{"compound": "K2Zr2O5", "space_group": "C2/m, No. 12", "observed": "K2Zr2O5 (Pnna): volume 15.36 Å³/atom (diffraction)", "method": "TPSS", "volume [Å³ per atom]": 18.9}
{"compound": "VSi", "space_group": "P2_13, No. 198", "method": "MACE-MPA-0 (machine-learned potential)", "volume [Å³ per atom]": 13.3}